{"compound": "diarsenic triselenide", "space_group": "C2/m, No. 12", "system": "two-dimensional structure, 1 layer", "method": "DFT (LDA)", "remark": "doubtful: it includes the strain energy of another functional's geometry", "formation energy from the elements [eV/atom]": -0.04}
{"compound": "Ge3Si", "space_group": "P3m1, No. 156", "system": "(11-20) face, 11.9 Å film, hydrogen-capped", "method": "DFT-PBEsol", "CBM depth below vacuum [eV]": 3.53}
{"compound": "γ-gallium monoselenide", "system": "two-dimensional structure, 1 layer", "method": "PBE+D3(BJ)", "ionisation energy [eV]": 5.84, "measured": "GaSe (P-6m2): ionisation energy 5.4 eV (ultraviolet photoemission in ultrahigh vacuum)"}
{"compound": "SnGe3C4", "space_group": "Pm, No. 6", "system": "Ga_Ge defect (site 1 of 3), 1 in 12", "method": "PBE+D3(BJ)", "calculated occupied-unoccupied gap [eV]": 0.000}
{"compound": "Pb3S2Se", "space_group": "P-1, No. 2", "system": "As_S defect (site 3 of 3), 1 in 12", "method": "SevenNet-0 (machine-learned potential)", "substitution energy E_sub [eV]": 1.17}
{"compound": "L10 AuCu", "space_group": "P4/mmm, No. 123", "system": "(110) face, 6.1 Å film", "method": "DFT (LDA)", "work function φ [eV]": 5.34}
{"compound": "Ta6SnPb", "space_group": "Pm-3, No. 200", "system": "neutral V_Pb defect, 32-atom cell, from the pure elements", "method": "DFT-PBEsol", "energy of formation [eV]": 3.24}
{"compound": "In2Ga2AlAs5", "space_group": "R3m", "system": "(11-20) surface, 4.2 Å film", "method": "DFT (LDA)", "ionisation energy [eV]": 5.46}